DFT results

When ErHg2In (Fm-3m) is calculated with r2SCAN, the B0 is 71 GPa. We ran PBEsol on Ra2Pt2Cu (Immm, orthorhombic) and found that its B0 is 63 GPa. We ran PBEsol on Sc3Zn2Al6Ge (Pmmm, orthorhombic) and found that its B0 is 91 GPa. We ran r2SCAN on MgZrOsSn (F-43m, cubic) and found that its B0 is 151 GPa. When Sr8Mn7O22 (Cmce) is calculated with r2SCAN+U, the B0 is 100 GPa. We ran r2SCAN on NaMoO3 (P-1, triclinic) and found that its B0 is 78 GPa. We ran r2SCAN+rVV10 on RaPtH3 (C2/c, monoclinic) and found that its B0 is 41 GPa. When K11Bi5O12 (P1) is calculated with r2SCAN+rVV10, the B0 is 32 GPa. We ran r2SCAN on manganese telluride (F-43m, cubic) and found that its B0 is 40 GPa. Experiment gives MnTe (F-43m) a bulk modulus of 37 GPa (film, from Brillouin-scattering elastic constants). When MnAu3 (Pm-3m, cubic) is calculated with r2SCAN, the B0 is 137 GPa. When Ti5HgB8 (P-6m2, hexagonal) is calculated with r2SCAN, the B0 is 211 GPa. When dibarium nitride (I4/mcm, tetragonal) is calculated with r2SCAN+rVV10, the B0 is 12 GPa. When Ba2N (R-3m) is measured, the bulk modulus is 21 GPa (synchrotron powder XRD in a diamond-anvil cell at room temperature). We ran r2SCAN on Hf3P4 (I-43d) and found that its B0 is 140 GPa. When Ca9Pd (P-3m1) is calculated with r2SCAN, the B0 is 19 GPa. We ran r2SCAN on Mg2Si5As8 (P-4) and found that its B0 is 58 GPa. We ran r2SCAN+rVV10 on GaAlH4SeSBrCl5 (P1) and found that its B0 is 10 GPa.